formula; space group; case; observed; functional; remark; result
B2 NiAl; Pm-3m; -; -; DFT-PBE; without LO-TO splitting; highest optical phonon frequency at Γ 282 cm⁻¹
SrCa6Pb; P4/mmm, no. 123; -; -; DFT (LDA); -; formation energy from the elements -0.20 eV/atom
CePdSn; F-43m, no. 216; -; -; MACE-MPA-0 (machine-learned potential); -; bulk modulus 77 GPa
Ga2AsP; Cm, no. 8; -2% uniaxial deformation along [001]; unstrained Ga2AsP (alloy, F-43m): band gap = 2.0 eV (300 K); HSE06@PBE; -; computed bandgap energy 1.56 eV
In7NP6; Imm2; +2.4% shear strain between [010] and [001]; -; DFT-PBEsol; -; "strain energy per atom 1.891 meV atom⁻¹; σ_shear 1.063 GPa"
half-Heusler zirconium nickel stannide; F-43m, no. 216; +1% biaxial strain parallel to (001); -; PET-MAD-S 1.6 (machine-learned potential); without LO-TO splitting; highest optical phonon frequency at Γ 216 cm⁻¹
Na2FBr; Pmmn, no. 59; (100)-plane biaxial strain: -2.4%, cell clamped out of plane; -; DFT-PBE; -; "strain energy per atom 5.241 meV atom⁻¹; mean biaxial stress (tension positive) -1.657 GPa"
Zn5Sn; R32, no. 155; -; -; revPBE; -; formation energy from the elements 0.15 eV/atom
Ba4Sb3; I-43d; -; -; DFT-PBEsol; without LO-TO splitting; highest optical phonon frequency at Γ 103 cm⁻¹
HfMoO5; I4mm, no. 107; -; -; DFT-PBE; -; formation energy from the elements -2.43 eV/atom
KAgO; P63/mmc, no. 194; -; -; SevenNet-0 (machine-learned potential); -; minimum optical phonon frequency ω_min at the Γ point (imaginary modes negative) -60.42 cm⁻¹
rutile-type vanadium difluoride; -; -; -; DFT-PBE; without LO-TO splitting; highest optical phonon frequency at Γ 455 cm⁻¹
Ge3C; P3m1, no. 156; -2.4% uniaxial deformation along [11-20]; -; DFT-PBEsol; -; mean transverse strain ε_trans 0.611 %
aluminium oxide (Al2O3); R3m, no. 160; +1.5% uniaxial deformation along [11-20]; -; DFT-PBE; -; mean transverse strain ε_trans -0.497 %
In4PAs2Sb; Pm, no. 6; +1.5% biaxial strain parallel to (001); -; DFT-PBEsol; -; volume per atom 29.6 A^3/atom
KLaHf2O6; P4/mmm, no. 123; -; -; PBE0@PBE; -; computed minimum vertical band gap 6.136 eV
CoNi3Si8; R-3m; -; -; r2SCAN+rVV10; -; electronic density of states near the Fermi level (within about 0.4 eV) 0.181 states/eV per atom
YSc2AlN4; I4/mmm, no. 139; -3.6% uniaxial deformation along [001]; -; PET-MAD-S 1.6 (machine-learned potential); -; "strain energy per atom 21.49 meV atom⁻¹; σ_uniaxial (tensile > 0) -17.33 GPa"
HfZr3S8; P-4m2; -; -; DFT-PBE; -; formation energy from the elements -1.32 eV/atom
Mg2LaCu9; P63/mmc; -; -; r2SCAN+D3(BJ); -; electronic density of states near the Fermi level (within about 0.4 eV) 0.405 states/eV per atom
Zr2Rh; I4/mcm, no. 140; -2.25% biaxial strain parallel to (001); -; PET-OMat-S (machine-learned potential); -; "strain energy per atom 9.612 meV atom⁻¹; mean biaxial stress (tension positive) -3.050 GPa"
lanthanum indium oxide (LaInO3); R-3c, no. 167; -1% uniaxial deformation along [0001]; unstrained LaInO3 (Pnma): volume = 13.97 Å³/atom (295 K, diffraction); MACE-MPA-0 (machine-learned potential); -; volume per atom 14.3 A^3/atom
CsCl-type ZrCu; -; -; -; rVV10; -; volume per atom 17.7 A^3/atom
strontium titanium oxide (SrTiO3); P63/mmc, no. 194; +2.4% biaxial strain parallel to (0001); -; DFT-PBEsol; -; "strain energy per atom 13.03 meV atom⁻¹; mean biaxial stress (tension positive) 6.938 GPa"